Calculated properties

When 2H-SiC [P63mc] (-0.5% biaxial strain in the (0001) plane) is calculated with GFN1-xTB (tight binding), the cell volume per atom is 11.2 Å3/atom. In the lab, unstrained SiC (P63mc) shows a volume of 10.34 Å³/atom (diffraction).
When B2 IrAl [Pm$\bar{3}$m] (at 8 GPa) is calculated with DFT (PBE), the cell volume per atom is 13.3 Å3/atom.
We ran GFN1-xTB (tight binding) on In$_4$P$_3$As [Pm] and found that its cell volume per atom is 27.0 Å3/atom.
We ran DFT (PBE) on Be5Sc [P6/mmm] and found that its density of states within about 0.2 eV of the Fermi energy is 0.258 states/eV per atom.
We ran EAM (force field) on Cu$_5$Co$_3$ [P$\bar{6}$m2] and found that its bulk modulus B is 132 GPa.
When a sheet of SnS is calculated with PBE+SOC, the m$_e$* is 0.21 m_0.
When CdSiN$_2$ [P$\bar{6}$m2] is calculated with r2SCAN+D3(BJ), the cell volume per atom is 12.6 Å3/atom.
We ran DFT (LDA) on Fe7Ni [C2/m] (-1% biaxial strain in the (001) plane) and found that its cell volume per atom is 10.3 Å3/atom.
When InAs [P6$_3$/mmc] is calculated with PET-OMat-S (machine-learned potential), the wavenumber of the lowest-lying optical phonon at the Brillouin zone centre (negative if imaginary) is 62.88 cm⁻¹.
We ran WC on BaMnSb2 [I4/mmm] (at 4 GPa) and found that its total magnetic moment per atom is 0.00 Bohr magnetons per atom.
We ran HSE06@PBE on zinc-blende SiGe [F-43m] (+1.6% biaxial strain in the (001) plane) and found that its theoretical minimum direct energy gap is 2.122 eV.
When Zr$_4$W$_3$N$_7$ [C2/m] (on the lattice of Zr4Nb3N7) is calculated with DFT (PBEsol), the average nearest-neighbor distance is 2.163 Å and the ⟨d$_{NN}$⟩ (W site, 6-fold coordination) is 2.254 Å.
When RbPbI$_3$ [Cmcm] is calculated with DFT (PBEsol), the modulus of rigidity (Hill average) is 6.36 GPa, the Young's modulus (Voigt–Reuss–Hill average) is 16.81 GPa, the Voigt-Reuss-Hill Poisson ratio ν$_{VRH}$ is 0.322, the polycrystalline longitudinal sound velocity is 2.146 km/s and the speed of sound (shear waves, polycrystal) is 1.099 km/s.
We ran DFT (PBEsol) on TaWS$_3$Se [P3m1] and found that its density of states within about 0.2 eV of the Fermi energy is 0.403 states/eV per atom.
When TaNbCo6 [P-6m2] (-1.2% uniaxial strain along [0001]) is calculated with DFT (PBEsol), the a-axis lattice constant is 5.113 Å, the lattice constant c is 4.044 Å, the density is 11.38 g/cm3, the average nearest-neighbor distance is 2.451 Å, the shortest Ta nearest-neighbour distance is 2.553 Å and the distance from Ta to its farthest first-shell neighbor is 2.558 Å.
When L12 TiNi$_3$ [Pm$\bar{3}$m] is calculated with PET-OMat-S (machine-learned potential), the wavenumber of the lowest-lying optical phonon at the Brillouin zone centre (negative if imaginary) is 199.6 cm⁻¹.
We ran DFT (PBEsol) on La$_2$Si$_2$O$_7$ [P2$_1$/m] (+1% biaxial strain in the (001) plane) and found that its theoretical minimum direct energy gap is 4.894 eV.
We ran vdW-DF2 on Ni4Ag5Sn3 [P3m1] (remark: doubtful: the average over energy may be far from the value at the Fermi level itself, and can even change the other way) and found that its density of states within about 0.4 eV of the Fermi energy is 0.694 states/eV per atom.
We ran DFT (PBE) on PbCdF$_4$ [P4/mmm] (remark: without LO-TO splitting) and found that its ω$_{max}$(Γ) is 352 cm⁻¹.
When MgCd$_2$Hg$_3$Se$_6$ [P3m1] is calculated with DFT (r2SCAN), the cell volume per atom is 28.8 Å3/atom.
When HfTiN$_2$ [Cm] is calculated with DFT (LDA) (remark: doubtful: it includes the strain energy of another functional's geometry), the energy relative to the C2/m ordering is -0.576 meV atom⁻¹.
When Mg2PtLi [P63/mmc] is calculated with PET-OMAD-S (machine-learned potential), the modulus of rigidity (Hill average) is 24.85 GPa, the Young's modulus (Voigt–Reuss–Hill average) is 66.01 GPa, the second-order elastic constant C$_{11}$ is 92.05 GPa, the second-order elastic constant C$_{12}$ is 51.58 GPa, the second-order elastic constant C$_{13}$ is 40.27 GPa and the second-order elastic constant C$_{33}$ is 131.2 GPa.
When spinel ZnFe$_2$O$_4$ (no spin) is calculated with DFT (r2SCAN) (remark: doubtful: it includes the strain energy of another functional's geometry), the energy difference E − E(FM start) is 955.3 meV per Fe atom.
We ran PET-OMAD-S+D3(BJ) (machine-learned potential) on Sc$_2$SeTe$_2$ [R3m] and found that its bulk modulus B is 43 GPa.
When 4H hexagonal Ag (+2.4% biaxial strain in the (0001) plane, other dimensions held) is calculated with DFT (PBEsol), the average nearest-neighbor distance is 2.886 Å, the shortest Ag nearest-neighbour distance is 2.886 Å and the distance from Ag to its farthest first-shell neighbor is 2.940 Å.
We ran DFT (PBEsol) on TaNbO$_5$ [Pmc2$_1$] (-1.2% biaxial strain in the (010) plane) and found that its a-axis lattice constant is 3.516 Å, its b-axis lattice constant is 5.683 Å, its lattice constant c is 11.83 Å, its density is 4.973 g/cm3, its average nearest-neighbor distance is 1.855 Å and its shortest Ta nearest-neighbour distance is 1.817 Å.
We ran PBE+D3(BJ) on Pt$_2$SSe$_3$ [C2/m] and found that its formation energy is -0.39 eV per atom.
When Sn$_2$GeSi [P$\bar{4}$m2] (at 4.5 GPa) is calculated with DFT (PBEsol), the a-axis lattice constant is 4.187 Å, the lattice constant c is 5.904 Å, the density is 5.424 g/cm3, the average nearest-neighbor distance is 2.554 Å, the shortest Sn nearest-neighbour distance is 2.547 Å and the distance from Sn to its farthest first-shell neighbor is 2.577 Å.
We ran HSE06@PBE on Ca$_3$PbF$_8$ [P4/mmm] and found that its theoretical minimum direct energy gap is 6.058 eV.
We ran SCAN on Pt$_6$GeSi$_2$ [P$\bar{6}$] and found that its density of states within about 0.2 eV of the Fermi energy is 0.196 states/eV per atom.
When Hf$_4$TiN$_5$ [I4/mmm] (-0.5% biaxial strain in the (001) plane) is calculated with DFT (r2SCAN), the ε$_⊥$ (normal to the (001) plane) is 0.253 %.
We ran DFT (PBE) on a freestanding sheet of InSe (-2% biaxial strain in its plane) and found that its conduction band minimum below the vacuum level is 4.32 eV.